* tetragonal ReTaTe (P4/nmm, #129), spin polarization neglected: DFT (PBE) ρ 11.97 g/cc, E_coh 6.04 eV atom⁻¹, D(E_F) 0.61 per eV per atom
* Na2WO4 (Fd-3m), compare: elements: DFT (PBE) equilibrium volume V_0 (GGA-PBE) 14.09 A^3/atom, PBE formation energy -2.171 eV atom⁻¹; vs lab value: volume = 13.59 Å³/atom (298 K, diffraction), formation enthalpy = -370.2 kcal/mol (298 K)